Calculated properties

Crystal  Space group  Theory  Result  measured
Li3VO4  P2/c  DFT-PBE  density 3.24 g/cc; cohesive energy (E_coh) 5.11 eV/atom  -
CsCu₂Cl₃  Cmcm  DFT-HSE06  calculated direct gap Eg^dir 3.44 eV  CsCu2Cl3 (Cmcm): optical gap 4.33 eV (film, 90 K, optical absorption)
LiNi₄O₄F  P4/nmm  r²SCAN+U  calculated energy gap 3.46 eV  -
CoMn₅N₄  P4/mmm  DFT-r2SCAN  density 6.29 g/cc; energy relative to competing phases 39 meV per atom; cohesive energy (E_coh) 4.49 eV/atom; D(EF) 0.29 per eV per atom  -
NaLaRu₂O₆  R32  DFT-r2SCAN  average volume per atom 11.7 Å³/atom  -
Co6Fe3Ge3O16  P1  DFT-r2SCAN  average volume per atom 10.3 Å³/atom  -
RhAl₃  P6₃/mmc  the RPA on formation and cohesion (on PBEsol's orbitals)  formation energy in the random phase approximation -0.65 eV/atom; cohesive energy in the random-phase approximation 4.41 eV/atom  -
Na3SbSe3  Pm-3m  r²SCAN+rVV10  density 3.73 g/cc; energy relative to competing phases 115 meV per atom; cohesive energy (E_coh) 2.92 eV/atom; D(EF) 0.01 per eV per atom  -
Mg3SnI4  P21/m  r²SCAN+rVV10  formation energy from the elements -0.77 eV/atom  -
LiBaBi  Pnma  DFT-HSE06  calculated energy gap 0.92 eV  -
Ni5SnSiP3  Cmc21  DFT-r2SCAN  calculated energy gap 0.00 eV  -
Gd2Re2Al  Immm  DFT-r2SCAN  calculated energy gap 0.00 eV  -